compound	space group	case	method	remark	highest phonon wavenumber at q = 0 (without LO–TO splitting) [cm-1]	experiment
YSc₂N₃	P3̄m1	-	PET-OMAD-S (machine-learned potential)	without LO-TO splitting	633	-
rock-salt PbSe	Fm-3m	-	PBE+rVV10L	without LO-TO splitting	48	zone-centre TO phonon 5.4 meV (far-infrared reflection)
Al₃ScN₄	Pm3̄m	+1% [110] uniaxial strain	PET-MAD-S 1.6 (machine-learned potential)	without LO-TO splitting	731	-
Ta₃Al₄C₆	R3̄m	-	PET-OMat-S (machine-learned potential)	without LO-TO splitting	800	-
AlW6	Fmmm	-	PET-OMAD-S (machine-learned potential)	without LO-TO splitting	344	-
TiSiC₂	P6₃mc	-3% [11̄00] uniaxial strain	SevenNet-l3i5 (machine-learned potential)	without LO-TO splitting	787	-
tetragonal SiS₂	I4̄2d	(001) biaxial strain, ε = -1.5%	PBE+D3(BJ)	without LO-TO splitting	548	unstrained SiS2 (bulk chain structure of edge-sharing tetrahedra, Ibam): highest zone-centre phonon 630 cm⁻¹ (Raman)
AlCuTi₂	Pmmm	-	EAM (force field)	doubtful: it relaxed to a cell whose proportions differ from the given one's by over 8%; without LO-TO splitting	297	-
Al₂InBSb₄	P3m1	-	PET-MAD-S 1.6 (machine-learned potential)	without LO-TO splitting	518	-
Cs2LiInBr6	P4/mmm	-	MACE-MPA-0 (machine-learned potential)	without LO-TO splitting	219	-
SnSb2Te4	-	sheet, +1.6% biaxial strain in its plane	DFT (PBE)	without LO-TO splitting	156	-
ZnHgSb	P4/nmm	-	DFT (PBE)	without LO-TO splitting	172	-